Simulation summary

Q: What does GGA-PBE give for Hf$_{2}$MoNbO$_{8}$ (Amm2, #38) (remark: doubtful: the run may have ended in a false, metastable or unconverged electronic or spin state)?
A: The density of states within about 0.4 eV of the Fermi level is 0.612 states/eV per atom and the largest spin moment on one atom is 0.000 μB.

Q: What does GGA-PBE give for MgCd$_{3}$S$_{4}$ (R3m, #160) (uniaxial strain ε = +1.6% along [0001]) (remark: doubtful: the differences between the cells may be largely numerical noise or rounding)?
A: The hole mass (harmonic mean over directions) is 0.424 m_e.

Task: estimate the GGA-PBEsol result for CrTaN$_{2}$ (P4/mmm, #123).
Answer: net moment 0.57 μB/atom

Q: What does GGA-PBE give for IrCu5 (R-3m) (remark: without LO-TO splitting)?
A: The top optical phonon is 283 cm-1.

Q: What does GGA-PBEsol give for CsLaMoO$_{5}$ (P4/nmm, #129)?
A: The calculated band gap is 3.06 eV.

Task: estimate the GGA-PBE result for Mo3Sb2 (R-3m).
Answer: calculated band gap 0.00 eV

Task: estimate the PET-OMat-S (machine-learned potential) result for TaNiGeSi (Pmn2$_{1}$, #31).
Answer: energy of formation -0.18 eV/atom

Q: What does GGA-PBEsol give for TiWAl$_{6}$ (P4/mmm, #123)?
A: The lowest optical phonon at the zone centre (negative if imaginary) is 132.4 cm⁻¹.

Experiment gives KTaO3 (Pm-3m) a volume of 12.69 Å³/atom (298 K, diffraction).
Q: What does GGA-PBEsol give for KTaO3 (Pm-3m)?
A: The volume is 12.7 Å³/atom.

Task: estimate the GGA-PBE result for CuAlSb$_{4}$O$_{12}$ (P2/m, #10).
Answer: calculated band gap 0.00 eV

Task: estimate the PW91 result for TaRu$_{3}$ (Pm$\bar{3}$m, #221).
Answer: bulk modulus 287 GPa

Task: estimate the EAM (force field) result for Fe2Pt3Co3 (P4mm) (+0.8% biaxial strain in the (001) plane).
Answer: volume 12.4 Å³/atom

Q: What does PBE+D3(BJ) give for TaAsI (P3m1, #156)?
A: The volume is 23.4 Å³/atom.

Q: What does EAM (force field) give for AlCu (Pm-3m) (remark: without LO-TO splitting)?
A: The top optical phonon is 240 cm-1.

Task: estimate the PBE+D3(BJ) result for MoReTe4 (P-6m2).
Answer: energy of formation -0.03 eV/atom

Q: What does GGA-PBE give for YLuSi$_{2}$O$_{7}$ (C2, #5)?
A: The mean electron mass is 0.50 m_e.

Experiment gives unstrained La2O3 (P-3m1) a highest zone-centre phonon of 408 cm⁻¹ (single crystal, Raman spectroscopy).
Q: What does revPBE give for hexagonal La$_{2}$O$_{3}$ (biaxial ε$_{∥}$ = +3%, (0001) plane) (remark: without LO-TO splitting)?
A: The top optical phonon is 418 cm-1.

Q: What does GFN1-xTB (tight binding) give for GaAl$_{6}$NAs$_{6}$ (Cm, #8)?
A: The volume is 20.1 Å³/atom.

Q: What does GGA-PBE give for In6P5As (P3m1)?
A: The mean electron mass is 0.04 m_e.

Task: estimate the PET-OMat-S (machine-learned potential) result for SnRuSr₂O₆ (No. 87) (at 2.5 GPa).
Answer: volume 12.9 Å³/atom

Task: estimate the GGA-PBE result for HfTi$_{2}$IrSi$_{4}$ (Pm, #6) (biaxial ε$_{∥}$ = -1.5%, (001) plane).
Answer: density of states within about 0.2 eV of the Fermi level 0.493 states/eV per atom

Q: What does LDA give for TiWO$_{5}$ (I4mm, #107)?
A: The lattice constant a is 5.103 Å, the lattice constant c is 9.187 Å and the density is 4.328 g/cm³.

Experiment gives unstrained Ta5Si3 (I4/mcm) a volume of 15.76 Å³/atom (diffraction).
Task: estimate the PET-MAD-S 1.6 (machine-learned potential) result for α-Ta5Si3 (I4/mcm) (-1% biaxial strain in the (110) plane).
Answer: volume 15.5 Å³/atom

Task: estimate the MACE-MPA-0 (machine-learned potential) result for InPb$_{2}$N (P6$_{3}$/mmc, #194).
Answer: bulk modulus 35 GPa

Experimentally, NaHSeO4 (P21/c) has a volume of 13.01 Å³/atom (diffraction).
Task: estimate the MACE-MPA-0 (machine-learned potential) result for NaHSeO4 (P21/c).
Answer: volume 14.0 Å³/atom

Q: What does r²SCAN give for NbCoCu (Imma, #74) (uniaxial strain ε = -1.2% along [001])?
A: The longest distance from Nb to its first shell of neighbours is 2.978 Å and the mean transverse strain is 0.487 %.

Q: What does GGA-PBE give for CaSnTi$_{2}$O$_{6}$ (P4/mmm, #123)?
A: The shear modulus (Hill average) is 93.49 GPa, the Young's modulus (Hill average) is 237.9 GPa, the elastic constant C11 is 308.1 GPa, the elastic constant C12 is 108.1 GPa and the elastic constant C13 is 107.8 GPa.

Q: What does optB88-vdW give for TiAs (Fm$\bar{3}$m, #225) (-4.5% (001) biaxial strain, out-of-plane dimension fixed)?
A: The lowest optical phonon at the zone centre (negative if imaginary) is 244.0 cm⁻¹.

Task: estimate the PBE+D3 result for Bi$_{4}$Sn (I4/mmm, #139).
Answer: energy of formation 0.14 eV/atom

Q: What does GLLB-SC give for an atomically thin sheet of Mo$_{2}$SeS$_{3}$ (biaxially strained in plane by -0.8%)?
A: The calculated smallest direct gap is 2.315 eV.

Task: estimate the PET-OMAD-S (machine-learned potential) result for CsPbClI$_{2}$ (Pmmm, #47) (remark: without LO-TO splitting).
Answer: top optical phonon 119 cm-1

Task: estimate the rev-vdW-DF2 result for In3AlB2N6 (Amm2).
Answer: density 4.877 g/cm³, mean distance to the nearest neighbour 1.714 Å, lattice constant a 6.295 Å, lattice constant b 2.993 Å, lattice constant c 17.25 Å and mean distance from the In site to its 3 nearest neighbours 2.031 Å